First-principles data

DFT-HSE06 gives MnCoFe$_{2}$Pt$_{4}$Pd$_{2}$Ni$_{2}$ [Pm] (remark: doubtful: it includes the strain energy of another functional's geometry) an energy of mixing from MnCoFe6Pd2Ni2 and MnCoPt6Pd2Ni2 in the Pm structure of -65.23 meV/atom.

r²SCAN+D3(BJ) gives ordered HfS$_{0.5}$Te$_{1.5}$ [P$\bar{3}$m1] a volume of 29.1 Å³ per atom.

DFT-r2SCAN gives Fe$_{5}$Pt$_{4}$Ni [Pmmm] a density of states within about 0.2 eV of the Fermi level of 0.585 states/eV per atom, a spin polarisation near the Fermi level of -47.56 % and a largest spin moment on one atom of 3.171 μB.

HISS predicts that Nb$_{2}$W$_{2}$Mo (110) [Fmm2] (6.5 Å film) (remark: doubtful: it includes the strain energy of another functional's geometry) has a surface energy of 3.63 J/m².

HISS+SOC predicts that ScAgTe$_{2}$ [P$\bar{3}$m1] has a calculated smallest direct gap of 1.785 eV.

DFT-r2SCAN predicts that a neutral vacancy on the Ti sublattice (site 2 of 2) in Ti$_{4}$Ta$_{3}$NbC$_{8}$ [P$\bar{1}$] (32-atom cell) has a density of states within about 0.4 eV of the Fermi level of 0.234 states/eV per atom.

DFT (LDA) predicts that Ag$_{2}$GeS$_{3}$ (010) [P2$_{1}$/c] (9.7 Å film) has an electron affinity of 4.45 eV.

optB88-vdW predicts that Ti substituting for Zr in cubic BaZrO3 [Pm-3m] (1 in 8) has a calculated widest gap near the Fermi level of 2.676 eV and a calculated gap between filled and empty levels of 2.676 eV. Experimentally, undoped BaZrO3 (perovskite, Pm-3m) has a band gap of 5.0 eV (powder, optical spectroscopy).

HSE12s gives SrZn$_{2}$InGa [I4mm] a density of states within about 0.2 eV of the Fermi level of 0.298 states/eV per atom.

HISS predicts that YCu4Al2 [I4/mmm] has a density of states within about 0.2 eV of the Fermi level of 0.297 states/eV per atom.

BLYP predicts that an As substitutional on Se (site 1 of 2) in ordered HgS$_{0.25}$Se$_{0.75}$ [Pmn2$_{1}$] (1 in 12) has a calculated gap between filled and empty levels of 0.000 eV.

DFT (LDA) gives Sr2PdCuAs2 [P-6m2] a density of states within about 0.2 eV of the Fermi level of 0.305 states/eV per atom.

DFT-r2SCAN gives a neutral Se antisite on the Bi site in Bi$_{2}$InSe$_{4}$I [C2/m] (24-atom cell) a mean outward shift of the defect site's first shell of neighbours of 0.024 Å and a largest shift of a host atom of 0.295 Å.

rVV10 predicts that a Nb substitutional on Sb (site 2 of 4) in Sb$_{8}$Te$_{3}$ [R$\bar{3}$m] (4.17% Nb) has a density of states within about 0.4 eV of the Fermi level of 0.368 states/eV per atom.

DFT-PBEsol predicts that a neutral Te vacancy (next to 1 Ca and 5 La) in CaLa3Te4 [Cmmm] (32-atom cell) has a density of states within about 0.4 eV of the Fermi level of 0.643 states/eV per atom.

AM05 predicts that MnCuGa [P$\bar{6}$m2] (remark: doubtful: it includes the strain energy of another functional's geometry) has a formation energy of -0.02 eV per atom.

optB88-vdW+U gives cubic perovskite SrFeO$_{3}$ a density of states within about 0.4 eV of the Fermi level of 0.244 states/eV per atom, a spin polarisation near the Fermi level of 28.96 % and a largest spin moment on one atom of 3.714 μB. Measurements on it find an ordered moment of 2.96 μB (cubic perovskite, single crystal, for Fe, 2 K, single-crystal neutron diffraction).

r²SCAN+D3(BJ) gives Ca$_{3}$N$_{2}$ (10$\bar{1}$1) [P$\bar{3}$m1] (14.8 Å film) (remark: doubtful: it includes the strain energy of another functional's geometry) a surface energy of 0.98 J/m².

r²SCAN+SOC gives I substituting for Te (site 1 of 2) in In4BiTe3 [I4/mmm] (1 in 12) (remark: doubtful: it includes the strain energy of another functional's geometry) a substitution energy of -0.01 eV.

DFT-HSE06 gives a neutral Ga antisite on the Ni site (site 2 of 3) in La$_{2}$Ni$_{4}$GaSi$_{3}$ [P$\bar{4}$m2] (30-atom cell) a density of states within about 0.4 eV of the Fermi level of 0.446 states/eV per atom.

rMGGAC predicts that PdAl$_{2}$ (110) [Fm$\bar{3}$m] (14.6 Å film) has a work function of 4.42 eV.

DFT-r2SCAN predicts that a neutral vacancy on the Ta sublattice in HfTaC$_{2}$ [R$\bar{3}$m] (28-atom cell, from the pure elements) has a formation energy of 6.04 eV.

DFT-PBEsol gives Rh$_{3}$BSn [I4/mcm] a lowest optical phonon at the zone centre (negative if imaginary) of 70.52 cm⁻¹.

DFT-HSE06 gives a neutral vacancy on the P sublattice (site 1 of 2) in Sr$_{4}$P$_{2}$ClBr [P2/m] (32-atom cell) a calculated widest gap near the Fermi level of 0.895 eV and a calculated gap between filled and empty levels of 0.000 eV.

DFT-r2SCAN predicts that a Pd substitutional on Fe in L12 Fe$_{3}$Al (8.33% Pd) has a density of states within about 0.4 eV of the Fermi level of 0.492 states/eV per atom, a spin polarisation near the Fermi level of -42.15 %, a net spin moment of the cell of 27.16 μB and a largest spin moment on one atom of 2.631 μB.

DFT-r2SCAN predicts that a Ga substitutional on Li in ferroelectric LiNbO$_{3}$ [R3c] (1 in 8) has a lattice constant a of 5.143 Å, a lattice constant c of 13.94 Å, a mean distance from the doped site to its 6 nearest neighbours of 2.015 Å and a change in volume per atom of 0.621 %.

PET-OMAD-S+D3(BJ) (machine-learned potential) predicts that CdNbVO$_{6}$ [Amm2] has an elastic Debye temperature of 224.6 K.

DFT-PBEsol gives a sheet of NaAlP$_{2}$Se$_{6}$ an ionization energy of 6.15 eV.

SevenNet-0+D3(BJ) (machine-learned potential) gives As$_{2}$OSe$_{2}$ [C2/m] a formation energy of -0.40 eV per atom.

DFT-r2SCAN predicts that CePd2Al3In5 [Cm] has a density of states within about 0.4 eV of the Fermi level of 0.415 states/eV per atom, a spin polarisation near the Fermi level of 37.62 % and a largest spin moment on one atom of 1.053 μB.

DFT-PBEsol gives a Ga substitutional on Zn (site 4 of 4) in ordered Hg$_{0.5}$Zn$_{0.5}$Se [P3m1] (1 in 12) a substitution energy of 0.92 eV.

rev-vdW-DF2 predicts that monoclinic Y2STeSe [Cm] has a hole mass (harmonic mean over directions) of 0.735 m_e and an energy of mixing from Y2SSe2 and Y2STe2 in the R3m structure of 13.97 meV/atom.